Simulation summary

With PBE, we obtain for HgN₂Si in P3m1, no. 156 (+2.4% (112̄0) biaxial strain) a volume of 13.0 Å^3/atom.
With PBEsol, we obtain for C₃HfTa₂ in P3̄m1, no. 164 a volume of 11.3 Å^3/atom.
Experimentally, HgTe (F-43m) at ambient pressure has a volume of 33.50 Å³/atom (diffraction). Calculations on cinnabar HgTe in P3121 (at 2 GPa) with PBEsol yield a volume of 28.3 Å^3/atom.
Calculations on Al₃B₅N₈ in C2, no. 5 (+3% (100) biaxial strain) with rev-vdW-DF2 yield a volume of 9.0 Å^3/atom.
Calculations on Sn2SSe in P4/mmm with WC yield a volume of 25.7 Å^3/atom.
As measured, InTe (Fm-3m) has a volume of 29.22 Å³/atom (diffraction). Calculations on indium monotelluride (InTe) in P6₃/mmc, no. 194 with vdW-DF-cx yield a volume of 36.0 Å^3/atom.
Calculations on Ga₂NP in P3m1, no. 156 with PET-OMAD-S (machine-learned potential) yield a volume of 15.5 Å^3/atom.
With GFN1-xTB (tight binding), we obtain for C₈Si₇Zr in P3m1, no. 156 a volume of 12.0 Å^3/atom.
Calculations on ordered W₀.₅Mo₀.₅Te₂ in P6̄m2, no. 187 (-0.8% uniaxial deformation along [11̄00]) with vdW-DF-cx yield a volume of 25.0 Å^3/atom.
When AlTaO4 (C2/m) is measured, the volume is 11.73 Å³/atom (diffraction). With AM05, we obtain for AlTaO4 in I-4m2 a volume of 11.6 Å^3/atom.
When GeTe (Fm-3m) is measured, the volume is 27.16 Å³/atom (diffraction). Calculations on α-germanium telluride in R3m, no. 160 with LDA yield a volume of 25.3 Å^3/atom.
Calculations on Co2AlF9 in C2 with PBE+U yield a volume of 13.4 Å^3/atom.